Simulation summary

GaI₄Li₂Na (space group I4/mmm) / hybrid DFT (HSE06) / computed band gap: 2.34 eV
AlPSeZn (space group R3m) / DFT (r2SCAN) / electron effective mass: 0.36 m_e
AgCl₆InLi₂ (space group R3) / hybrid DFT (HSE06) / computed smallest direct gap: 3.737 eV
AsZr₂ (space group I4/mmm), at 4 GPa / DFT (r2SCAN) / frequency of the lowest Γ-point optical mode (negative values denote imaginary frequencies): 97.80 cm-1
α-anhydrous cadmium sulfate (space group Pmn2₁), at 4 GPa / DFT (PBEsol) / Debye temperature from elastic constants: 372.4 K
La₂O₅Pd₂ (space group P4₂/m), +3% shear strain between [001] and [110] / DFT (r2SCAN) / mean nearest-neighbor separation: 2.142 Å / minimum first-shell coordination distance d_min of O: 2.026 Å / longest O–neighbour distance in the first coordination sphere: 2.379 Å
Mg₃Mn₃Se₄Te₂ (space group P3m1) / DFT (PBEsol) (remark: not the ground state) / bulk elastic modulus: 44 GPa
CuNi2Co3 (space group P4/mmm) / vdW-DF-cx / net magnetic moment μ: 1.03 μB/atom
Al₃As₂N (space group I4̄m2), +0.75% uniaxial strain along [110] / M06-SX / computed band gap: 1.22 eV
Mo₂N₄TaW (space group P3̄m1), at 6 GPa / DFT (LDA) / density of states N(E) averaged over approximately E_F ± 0.2 eV: 0.321 states/eV per atom
K₂O₆SnTa (space group Fm3̄m) / DFT (PBEsol) / volume per atom: 13.2 Å³ per atom
Pd₂Y₃Zn (space group P4/mmm) / r2SCAN+SOC / volume per atom: 21.7 Å³ per atom
RbScZnCl6 (space group P312) / r2SCAN+rVV10 / ΔH_f: -2.11 eV/atom
pyrophanite (manganese metatitanate) / DFT (PBEsol) / volume per atom: 10.5 Å³ per atom [measured: volume = 10.89 Å³/atom (diffraction)]
AgPtZr (space group I4mm) / DFT (LDA) / density of states N(E) averaged over approximately E_F ± 0.2 eV: 0.409 states/eV per atom / mean magnitude of the group velocity on the Fermi surface: 5.035 10⁵ m/s
CCrV (space group P3m1) / DFT (PBEsol) / elastic tensor component C13: 128.0 GPa / elastic tensor component C33: 490.5 GPa / elastic tensor component C44: 115.7 GPa / polycrystalline Poisson's ratio ν (Hill average): 0.241 / isotropic aggregate V_P: 8.504 km/s / transverse acoustic velocity v_T in polycrystalline form: 4.967 km/s
HfN₂Ti₂Zr (space group Pm) / PBEsol+DMFT / maximum long-time d-shell magnetic moment in the paramagnetic phase: 0.081 μB / highest instantaneous on-site magnetic moment of the d electrons: 1.524 μB / m*/m_band: 1.108
Y2PtAu (space group Fm-3m) / RPA@r2SCAN / ΔH_f: -1.05 eV/atom
CaO₆Sc₂Ti (space group R3̄) / MS1 (remark: doubtful) / orientationally averaged effective hole mass (harmonic average): 1.175 m_e
AlInSb₂ (space group R3m), -0.8% uniaxial strain along [11-20] / hybrid DFT (HSE06) / computed band gap: 1.03 eV
Al3InSe8 (space group Cm) / r2SCAN+D3(BJ) / volume per atom: 23.3 Å³ per atom
sodium triniobate (NaNb₃O₈) (space group C2/c) / MACE-MPA-0 (machine-learned potential) / ΔH_f: -2.69 eV/atom
BaFe2PAs (space group I4mm), -1.5% uniaxial strain along [100] / hybrid DFT (HSE06) / computed band gap: 0.00 eV
boron monoarsenide (BAs) (space group P6₃/mmc) / GFN1-xTB (tight binding) (remark: doubtful: it relaxed to a cell whose proportions differ from the given one's by over 8%) / density of states N(E) averaged over approximately E_F ± 0.2 eV: 0.411 states/eV per atom / mean magnitude of the group velocity on the Fermi surface: 9.828 10⁵ m/s / energy relative to zinc blende: 993.4 meV atom⁻¹